Computed values

| Formula | Space group | Functional | Spin magnetic moment μS on the uranium atom [Bohr magnetons] | lab value |
|---|---|---|---|---|
| uranium ruthenium silicide (URu2Si2) | I4/mmm, tetragonal | B3LYP | 2.44 | ordered moment 0.03 μB (CeCu2Si2 type, for U) |
| ThSi2-type uranium disilicide | - | DFT (PBE) | 1.66 | - |
| UN (uranium nitride) | Fm-3m, cubic | revPBE | 1.13 | ordered moment 0.75 μB (rocksalt, for U, neutron diffraction) |
| tetragonal triuranium silicide | - | r2SCANh | 1.21 | - |
| UAs2 (uranium diarsenide) | P4/nmm, tetragonal | optB88-vdW | 1.57 | ordered moment 1.6 μB (tetragonal, for U, neutron diffraction) |
| UAl3 | Pm-3m | DFT (r2SCAN) | 2.30 | - |
| UO2 (uranium dioxide) | Fm-3m, cubic | vdW-DF2 | 1.71 | ordered moment 1.8 μB (fluorite, for U, 0 K) |
| rock-salt uranium monoxide | - | RPBE | 1.67 | - |
| AlB2-type uranium diboride | - | BEEF-vdW | 0.00 | - |
| UB4 | P4/mbm | r2SCAN+rVV10 | 1.82 | - |
| USi3 | Pm-3m | r2SCAN0 | 1.83 | - |